Simulation summary

According to SevenNet-l3i5 (machine-learned potential), Zr5C2N3 (R-3m) (+1.2% (0001) biaxial strain) has a ΔE vs. the undeformed cell of 4.754 meV per atom and an average in-plane normal stress (+ tensile, − compressive) of 4.946 GPa. At the PET-MAD-S 1.6 (machine-learned potential) level, NiAs-type TiAs (P6_3/mmc) (under biaxial strain of +1.6% in the (0001) plane, other dimensions fixed) shows a ΔE vs. the undeformed cell of 6.635 meV per atom and an average in-plane normal stress (+ tensile, − compressive) of 3.645 GPa. At the rev-vdW-DF2 level, Si7C (P3m1) (-1.6% axial strain in the [11-20] direction) shows a computed band-gap energy of 0.0 eV. According to rev-vdW-DF2, PbSc2Te4 (R-3m) has an average electron effective mass of 1.65 m_0. According to RPBE, CaAgPO4 (Cmcm) (remark: doubtful: it includes the strain energy of another functional's geometry) has an E_f of -2.0 eV per atom. At the rev-vdW-DF2 level, L12 LuGa3 shows a DOS within ~0.2 eV of EF of 0.375 states/eV per atom, an average electron speed at the Fermi level of 8.093 10⁵ m/s, a Voigt–Reuss–Hill shear modulus of 38.46 GPa, a Hill-averaged Young's modulus of 97.37 GPa, a single-crystal elastic constant C11 of 118.7 GPa and a single-crystal elastic constant C12 of 44.65 GPa. According to PBEsol, a two-dimensional crystal of TaO2 has a work function of 6.9 eV. According to PBE, RhCo (P3m1) (-1.2% biaxial strain in the (0001) plane) has a DOS within ~0.2 eV of EF of 1.216 states/eV per atom, an average electron speed at the Fermi level of 3.107 10⁵ m/s, a DOS spin polarization near EF of -8.84 % and a largest local magnetic moment (spin contribution) of 1.681 μB. According to r2SCAN+rVV10, Ge2OF2 (C2/m) has an average distance from the Ge site to the atoms in its nearest-neighbour shell of 2.010 angstrom. At the PBE level, CaB2PtO6 (R-3) (+0.5% (10-10) biaxial strain) (remark: doubtful) shows an average electron effective mass of 2.81 m_0. At the SevenNet-l3i5 (machine-learned potential) level, Hf2Cd (I4/mmm) shows a softest optical mode frequency at q = 0 (negative if unstable) of 71.46 cm^-1. According to SevenNet-0 (machine-learned potential), WP2 (C2/m) (+0.5% biaxial strain in the (010) plane) has a mean atomic volume of 15 Å^3/atom. When unstrained WP2 (C2/m) is measured, the volume is 14.60 Å³/atom (diffraction).